Computed values

ScIn(PO4)2 (I-4m2)
functional: DFT-r2SCAN
average volume per atom: 10.8 Å^3/atom

C15 Ni₂Sc
functional: DFT-PBE
average volume per atom: 13.8 Å^3/atom
observed: volume 13.72 Å³/atom (diffraction)

tetragonal CdBaLi₄ (P4/nmm)
functional: r²SCAN+rVV10
calculated band gap: 0.00 eV

HfGeTe2Se (C2/m)
functional: r²SCAN+rVV10
E_f: -0.76 eV per atom

tetragonal Au₂BaSe₂ (I4₁/amd)
functional: DFT-HSE06
calculated band gap: 2.32 eV

trigonal Mg₂RbAs₂H (P3m1)
functional: DFT-r2SCAN
average volume per atom: 24.7 Å^3/atom

trigonal Ta₃SeI₄Br₃ (P3m1)
functional: r²SCAN+rVV10
lattice contribution to the thermal conductivity along the least conducting axis at 300 K, calculated by solving the BTE with the r²SCAN functional: 1.01 W/(m·K)
ratio of coherence conductivity κ_c to total lattice thermal conductivity κ_L at 300 K (BTE with the r2SCAN functional): 2 %
mode-averaged phonon linewidth normalized by frequency at 300 K in r2SCAN with van der Waals corrections: 0.8 %
lattice thermal conductivity anisotropy κ_max/κ_min at 300 K (dispersion-corrected r2SCAN): 4.3
phonon MFP at 50% of cumulative κ_L at 300 K from the Boltzmann transport equation with r2SCAN: 61.8 nm
average lattice thermal conductivity κ_L at 300 K without isotope scattering (Boltzmann transport equation, r2SCAN): 3.21 W/(m·K)

trigonal Al₂CaGe₂ (P3̄m1)
functional: DFT-r2SCAN
crystal density: 3.69 g/cc
E_hull (compound itself excluded from the hull): -136 meV per atom
cohesive energy: 3.89 eV per atom
total DOS at the Fermi energy: 0.05 per eV per atom

rhombohedral BiAgTe₂ (R3̄m)
functional: DFT-HSE06
calculated band gap: 0.37 eV
observed: BiAgTe2 (rocksalt (B1), Fm-3m): band gap 0.3 eV

demicheleite-(Br) (BiSBr) (Pnma)
functional: r²SCAN+D4
average volume per atom: 27.8 Å^3/atom
observed: volume 26.00 Å³/atom (diffraction)

tetragonal CdKSb (P4/nmm)
functional: DFT-r2SCAN
average volume per atom: 32.2 Å^3/atom

Lu3InZr2F20 (P1)
functional: DFT-r2SCAN
magnetization M: 0.00 μB per atom